HSE12s gives MnCo2Sn [Fm-3m] (+3.38% shear strain between [110] and [001]) a net spin moment of 2.04 Bohr magnetons per atom. Experimentally, unstrained MnCo2Sn (Fm-3m) has a saturation moment per atom of 1.27 μB (saturation magnetisation).

HSE06 hybrid DFT gives NiZrF6 [Fm-3m] (+0.75% biaxial strain in the (001) plane) a net spin moment of 0.25 Bohr magnetons per atom.

DFT-LDA predicts that Sc6TaVO2 [Fm-3m] has a net spin moment of 0.19 Bohr magnetons per atom.

AM05 predicts that FeO [Cmcm] has a net spin moment of 0.00 Bohr magnetons per atom.

r2SCAN+rVV10 gives cubic CaV$_{2}$O$_{4}$ [Fd-3m] a net spin moment of 0.57 Bohr magnetons per atom.

PBE0 gives Fr2MoCuI6 [Fm-3m] (remark: not the ground state) a net spin moment of 0.30 Bohr magnetons per atom.

HSE06 hybrid DFT gives PdNi2Al [P4/mmm] (-0.5% uniaxial strain along [001]) a net spin moment of 0.32 Bohr magnetons per atom.

r2SCAN meta-GGA predicts that Cs2SrMnI5Br [I4mm] has a net spin moment of 0.50 Bohr magnetons per atom.

LDA (VWN) predicts that Ta2V2WFe [P4mm] has a net spin moment of 0.04 Bohr magnetons per atom.

r2SCAN meta-GGA gives trigonal BaIrPdO$_{6}$ [P312] (-2.4% biaxial strain parallel to (0001), zero out-of-plane strain) a net spin moment of 0.33 Bohr magnetons per atom.

GGA-PBEsol predicts that Ca4Mn4Sn3Ge [I4mm] (remark: not the ground state) has a net spin moment of 1.16 Bohr magnetons per atom.

vdW-DF-C09 gives PbCrF6 [R-3] (on the lattice of CaCrF6) a net spin moment of 0.25 Bohr magnetons per atom.